DFT results

ScSiTe3 (P-31m, trigonal) was studied in SCAN+rVV10, where its hole eff. mass (directional harmonic avg.) equals 0.301 m0.
Within SevenNet-0 (machine-learned potential), Zr4InN2S (P-6m2, hexagonal) is found to have a frequency of the lowest Γ-point optical mode (negative values denote imaginary frequencies) of 55.92 cm-1.
MoSi2-type Au2Al (I4/mmm) (-1% biaxial strain in the (001) plane) was studied in DFT-LDA (remark: without LO-TO splitting), where its maximum zone-center phonon frequency (no LO-TO splitting) equals 230 cm-1.
GeIBr2 (C2/m, monoclinic) (at p = 6 GPa) was studied in optB88-vdW, where its frequency of the lowest Γ-point optical mode (negative values denote imaginary frequencies) equals 38.56 cm-1.
Within GGA-PBEsol, CdHg3ZnSTe4 (Cm, monoclinic) is found to have a volume of 30.9 Å^3/atom.
Ca6Sn2O (Fm-3m, cubic) was studied in vdW-DF-cx (remark: doubtful: it includes the strain energy of another functional's geometry), where its ΔH_f equals -1.26 eV per atom.
Within PET-OMAD-S (machine-learned potential), Li4BaBi2 (R-3m, rhombohedral) is found to have a frequency of the lowest Γ-point optical mode (negative values denote imaginary frequencies) of 46.00 cm-1, an average lattice thermal conductivity at 300 K of 2.294 W m⁻¹ K⁻¹, a basal-plane (⊥ c) lattice thermal conductivity at T = 300 K of 2.662 W m⁻¹ K⁻¹, a lattice thermal conductivity κ_L along c at 300 K of 1.558 W m⁻¹ K⁻¹ and a κ_l,avg (300 K, no isotope scattering) of 2.302 W m⁻¹ K⁻¹.
Within GGA-PBEsol, AlGaPSb (Pmc21) is found to have a ΔH_f of -0.25 eV per atom.
MgTi2Ir (Fm-3m, cubic) was studied in optPBE-vdW, where its Debye temperature from elastic constants equals 278.5 K.
Within PBEsol+DMFT, TaNiAl2 (P4/mmm, tetragonal) is found to have a max. long-lived d moment (PM state) of 0.034 μ_B, a largest instantaneous d-electron local moment of 0.921 μ_B and a ratio of the quasiparticle effective mass to the band mass of 1.057.
Within DFT-LDA, Lu2RuAgC (P4/mmm, tetragonal) is found to have a density of states N(E) averaged over approximately E_F ± 0.2 eV of 0.481 states/eV per atom.
Mg6AgGa2 (P-62m, hexagonal) was studied in TPSS, where its calculated band gap equals 0.00 eV.
Within r2SCAN meta-GGA, BaAgAuF6 (C2, monoclinic) is found to have a lattice parameter a of 8.050 Å, a b-axis lattice constant of 5.783 Å, a c-axis lattice parameter of 7.742 Å, a density of 5.940 g/cc, a mean nearest-neighbour distance of 2.092 Å and an angle between the a and c axes of the conventional cell of 120.4 °.
Within GGA-PBEsol, EuMnCoP2 (I-4m2) is found to have a volume of 14.5 Å^3/atom.
FeCu2In4 (I4/mmm, tetragonal) was studied in r2SCAN meta-GGA (remark: not the ground state; without LO-TO splitting), where its maximum zone-center phonon frequency (no LO-TO splitting) equals 214 cm-1.
Within r2SCAN meta-GGA, BaYBS4 (C2/m, monoclinic) is found to have a hole eff. mass (directional harmonic avg.) of 0.855 m0.
Within GGA-PBEsol, ordered Hg0.2Zn0.8Te (R3m, rhombohedral) (at p = 2 GPa) (remark: without LO-TO splitting) is found to have a maximum zone-center phonon frequency (no LO-TO splitting) of 205 cm-1.
Within r2SCAN meta-GGA, B3As2Sb (I-4m2) (+4.5% shear strain between [001] and [110]) is found to have a frequency of the lowest Γ-point optical mode (negative values denote imaginary frequencies) of 139.0 cm-1, an average lattice thermal conductivity at 300 K of 287.5 W m⁻¹ K⁻¹, a basal-plane (⊥ c) lattice thermal conductivity at T = 300 K of 344.3 W m⁻¹ K⁻¹ and a κ_l,avg (300 K, no isotope scattering) of 355.3 W m⁻¹ K⁻¹.
Within HSE06 hybrid DFT, CoRh (Amm2, orthorhombic) (remark: doubtful) is found to have a volume of 13.3 Å^3/atom.
In2Ga3BAs6 (Pmm2, orthorhombic) was studied in PET-OMat-S (machine-learned potential), where its volume equals 23.7 Å^3/atom.
In the lab, unstrained Lu (hexagonal, P63/mmc) shows a resistivity of 58.2 μΩ cm (290 to 300 K). Within r2SCAN meta-GGA, hcp Lu (+3% biaxial strain parallel to (11-20)) is found to have a room-temperature resistivity of 61.6 micro-ohm cm.
In experiments on TiAu (Pm-3m), the volume is 17.23 Å³/atom (diffraction). Within rev-vdW-DF2, α-TiAu is found to have a volume of 16.8 Å^3/atom.
Within WC, ordered Mg0.25Cd0.75 (Pm-3m, cubic) is found to have a density of states N(E) averaged over approximately E_F ± 0.2 eV of 0.378 states/eV per atom and a mean Fermi velocity ⟨v_F⟩ of 12.41 10⁵ m/s.
MgCdSSe (Pmm2, orthorhombic) was studied in r2SCAN meta-GGA, where its lattice parameter a equals 4.173 Å, its b-axis lattice constant equals 4.193 Å, its c-axis lattice parameter equals 5.868 Å, its density equals 4.007 g/cc and its mean nearest-neighbour distance equals 2.512 Å.
HfSi3C4 (R3m, rhombohedral) was studied in DFT-LDA, where its hole eff. mass (directional harmonic avg.) equals 0.686 m0.
In experiments on unstrained Cu3Sn (phase not stated), the band gap is 0 eV (a metal, no gap). Within HSE06 hybrid DFT, Cu3Sn (P63/mmc, hexagonal) (+3% biaxial strain parallel to (11-20)) is found to have a calculated band gap of 0.00 eV.
Ba3SrO4 (Pm-3m) (+4.5% shear strain between [110] and [001]) was studied in DFT-LDA, where its strain energy equals 4.745 meV atom⁻¹ and its shear component of the stress tensor equals 1.747 GPa.
Within LAK, zircon-type LuVO4 (I41/amd, tetragonal) (remark: doubtful: it includes the strain energy of another functional's geometry) is found to have a ΔH_f of -3.32 eV per atom.
Within r2SCAN+SOC, MgLaCuP2 (P3m1) is found to have a calculated band gap of 0.71 eV.
Within r2SCAN meta-GGA, Zr2CrN (P-3m1, trigonal) is found to have a ΔH_f of -0.77 eV per atom.
BaAlGaSe4 (Ama2, orthorhombic) was studied in GGA-PBEsol, where its volume equals 28.0 Å^3/atom.
Rb2SiF2Cl4 (C2/m, monoclinic) was studied in HSE06+BSE, where its E_b^exc of the direct-exciton ground state equals 1.701 eV, its optical gap (lowest bright exciton) equals 4.927 eV and its refractive index at 589 nm including excitonic effects equals 1.694.